r2SCAN run on spinel ZFO (space group Fd-3m), (3 1 0) surface plane finished: IP = 5.6 eV
evGW0 from r2SCAN run on Sb3 Sc1 Te6 (space group R-3m) finished: Eg^dir (evGW₀) = 1.32 eV
r2SCAN run on Cr3 N1 Nb3 (space group Fd-3m) finished: magnetization M = 0.1 μB/atom
HSE06 run on Cl2 O1 Sr2 (space group Ibam) finished: theoretical E_gap = 5.0 eV
r2SCAN run on Magnéli phase V5O9, (1 0 -2) surface plane finished: workfunction = 5.0 eV
PBEsol run on C5 Y4 (space group Pbam) finished: magnetization M = 0.0 μB/atom
r2SCAN+U run on Magnéli phase V8O15 finished: ρ_calc = 4.65 g/cc, ΔE vs. competing phases = 3 meV per atom, density of states at the Fermi energy = 0.06 per eV per atom
r2SCAN run on Ag1 S1 Y2 (space group Cmcm), neutral vacancy on the Ag sublattice, under silver-rich conditions finished: formation energy = 0.9 eV
r2SCAN run on distrontium diborate (Sr2B2O5) (space group P2_1/c), (0 0 1) surface plane finished: IP = 5.4 eV
DD-r2SCANH with spin-orbit coupling run on La1 P1 S1 (space group Pnma) finished: DD-r²SCANH direct–fundamental gap difference Eg,dir − Eg = 0.40 eV
r2SCAN run on Ba3 P6 Si4 (space group P2_1/m) finished: ε_elec from r2SCAN = 8.60
HSE06+D3 run on Cu2MgSiS4 (space group Pmn21) finished: theoretical E_gap = 3.2 eV; vs measured: optical gap 3.2 eV (at an unstated temperature, by diffuse reflectance)